According to MS2, BiNaSn (P63mc, No. 186) has a theoretical band gap of 0.00 eV. At the HSE03 level, Co2Ni5Sn (I4/mmm, No. 139) (at 10 GPa) shows a theoretical band gap of 0.00 eV. According to r2SCAN+D3(BJ), tetradymite (Bi2STe2) has a theoretical band gap of 0.59 eV. Experiment gives it a band gap of 0.22 eV (polycrystal, from the Seebeck coefficient against temperature). At the vdW-DF3-opt1 level, CsBrF6 (R-3m) (-1.5% uniaxial strain along [0001]) shows a theoretical band gap of 4.09 eV. At the mTASK level, AsB5P2Sb2 (R3m, No. 160) (R3m chemical order, 12% hetero-pairs) shows a theoretical band gap of 0.66 eV. At the AM05 level, AgGe2Hf (P4/nmm, No. 129) shows a theoretical band gap of 0.00 eV. According to HSE06+D3(BJ), C6H5ClN2O2 (Pc, No. 7) (at 0.5 GPa) has a theoretical band gap of 2.16 eV. At the LDA level, Ti3Ir (P4/mmm) shows a theoretical band gap of 0.00 eV. When Ti3Ir (A15, Pm-3n) is measured, the band gap is 0 eV (a metal, no gap). At the DSH level, YHfNO2 (I212121) shows a theoretical band gap of 4.13 eV. According to PBEsol, ordered LaZn3Si0.5Ge0.5 (Amm2, No. 38) has a theoretical band gap of 0.00 eV. At the Hartree-Fock level, CaPbSnSrTe4 (P2/m, No. 10) (under uniaxial strain of +3% in the [010] direction, other dimensions fixed) shows a theoretical band gap of 6.38 eV. At the HSE06 level, PbRb2Se2 (Ibam, No. 72) (constrained to the Rb2PbTe2 lattice) shows a theoretical band gap of 2.07 eV. At the HSE06 level, RuTeSe (P2/m) shows a theoretical band gap of 0.51 eV. At the PBEsol level, ordered In0.75Ga0.25P0.75Sb0.25 (Cm, No. 8) shows a theoretical band gap of 0.00 eV. At the rVV10 level, C10H10Br4 (P21/c, No. 14) shows a theoretical band gap of 2.55 eV. At the PBEsol level, Hf2OsSi2 (C2/m, No. 12) shows a theoretical band gap of 0.00 eV. According to r2SCAN+rVV10, C7H4BrNS (P21, No. 4) (at 4.5 GPa) has a theoretical band gap of 2.32 eV. According to PBEsol, V6GeSi (Pm-3) (at 6 GPa) has a theoretical band gap of 0.00 eV. At the r²SCAN level, Co2Ni3Pt3Al4 (Pm) (at 10 GPa) shows a theoretical band gap of 0.00 eV. According to PBEsol, Rh6Ti7 (R-3m, No. 166) has a theoretical band gap of 0.00 eV. At the MS-B86bl level, Ca4Au4AlCd (Pmmm) shows a theoretical band gap of 0.00 eV. At the HSE06+D3(BJ) level, PS4Sc (P-1, No. 2) (-0.75% (001) biaxial strain) shows a theoretical band gap of 2.77 eV. At the r²SCAN level, CuS2Sc5Se6 (R3m, No. 160) (+1% biaxial strain in (0001), no Poisson relaxation) shows a theoretical band gap of 1.19 eV. At the r²SCAN level, Mn3NP (Cmcm, No. 63) (antiferromagnetic order between adjacent (100) planes) shows a theoretical band gap of 0.00 eV.